DFT results

HSE06@PBE predicts that Al1 B5 N6 (space group P3m1, #156) (uniaxial strain ε = +2% along [1-100]) has a calculated band-gap energy of 4.83 eV. optB86b-vdW gives P1 Pb2 S6 Sc1 (space group Fm-3m, #225) (under an applied pressure of 8 GPa) a calculated band-gap energy of 0.00 eV. PW91 predicts that MgSb2O5 (space group Cmcm) has a calculated band-gap energy of 0.00 eV. hybrid DFT (HSE06) gives Hf1 Mg2 O6 Si1 (space group R3, #146) a calculated band-gap energy of 6.52 eV. rev-vdW-DF2 predicts that cubic perovskite BaMoO3 (space group Pm-3m, #221) ((110) plane strained biaxially by +1%) has a calculated band-gap energy of 0.00 eV. HSEsol gives Ag1 O2 Sc1 (space group R-3m, #166) (lattice parameters set to AgInO2 values) a calculated band-gap energy of 3.28 eV. Measurements on unstrained Ag1 O2 Sc1 (R-3m) find an optical gap of 3.8 eV (powder, diffuse reflectance). WC predicts that ordered Sc0.2Ga0.4Al0.4N (space group P1, #1) has a calculated band-gap energy of 1.85 eV. GW (G0W0 from PBE) predicts that Ge2As2Te5 (space group P-3m1) (at 2 GPa) has a calculated band-gap energy of 0.20 eV.